Calculated properties

| Crystal | Symmetry | Case | Method | Remark | Result | experiment |
|---|---|---|---|---|---|---|
| orthorhombic FeNi5 | Amm2, no. 38 | neutral v_Ni center (site 1 of 5), 36-atom cell | PBEsol | - | avg. 1NN radial relaxation around the defect (+ outward, − inward) -0.028 Å; maximum host-atom displacement 0.037 Å | - |
| 4H-cadmium(II) bromide | - | nanosheet, 4 layers | HSE12s | - | electron affinity 3.89 eV | - |
| zeta-V4C3(11-20) surface | - | 5.8 Å film | HSE06 | - | near-Fermi-level density of states (DOS, window half-width ≈ 0.2 eV) 0.420 states/eV per atom | - |
| monoclinic Ba5SnS6(010) surface | C2/m, no. 12 | 13.3 Å film | r²SCAN+SOC | doubtful: it includes the strain energy of another functional's geometry | surface energy σ 0.60 J/m² | - |
| rhombohedral Cr2GaN | R3m, no. 160 | - | PBEsol | without LO-TO splitting | maximum zone-center phonon frequency (no LO-TO splitting) 565 cm^-1 | - |
| cubic TbTl3 | Pm-3m, no. 221 | - | r2SCAN | not the ground state | volume 26.6 Å³ per atom | volume = 25.66 Å³/atom (diffraction) |
| hexagonal NbAuAl(11-20) surface | P-6m2, no. 187 | 8.7 Å film | HSE12s | doubtful: it includes the strain energy of another functional's geometry | surface energy σ 1.75 J/m² | - |
| cubic V2MoCr | Fm-3m, no. 225 | Nb_Mo center, 1 in 8 | OFR2 | - | near-Fermi-level density of states (DOS, window half-width ≈ 0.4 eV) 1.082 states/eV per atom | - |